Computed values

Formula & Symmetry & System & Functional & Result & measured \\
\hline
Mn2CoFe3 & C2/m & -1.6% (001) biaxial strain & HSEsol & density of states within about 0.2 eV of the Fermi level 0.403 states/eV per atom; spin polarisation near the Fermi level -51.93 %; largest spin moment on one atom 3.443 μB & - \\
half-Heusler SnPtMn & - & - & GGA-PBEsol & elastic constant C12 106.9 GPa; elastic constant C44 34.87 GPa; largest spin moment on one atom 3.586 μB; Poisson's ratio (Hill average) 0.388; longitudinal speed of sound in a polycrystal 3.891 km/s; transverse speed of sound in a polycrystal 1.665 km/s & ordered moment 3.52 μB (cubic half-Heusler, for Mn, 2 K, powder neutron diffraction) \\
AgTmSe2 & P-421m & - & MACE-MPA-0 (machine-learned potential) & lowest optical phonon at the zone centre (negative if imaginary) 39.75 cm⁻¹ & - \\
orthorhombic zinc germanium nitride & - & uniaxial [100] strain of +2.25%, laterally clamped & mBJ & mean electron mass 0.24 electron masses & - \\
Au3Cu2La2 & C2/m & - & r²SCAN & density of states within about 0.2 eV of the Fermi level 0.567 states/eV per atom & - \\
NbPt & Pm-3m & - & WC & energy of formation -0.3 eV per atom & - \\
SiBi4Se7 & P-3m1 & -4.5% (0001) biaxial strain & HSE & calculated band gap 0.7 eV & - \\
NbOBrI2 & C2/m & external pressure of 1 GPa & HSE06+D3 & longest distance from Nb to its first shell of neighbours 1.914 Å; change in volume -7.158 % & - \\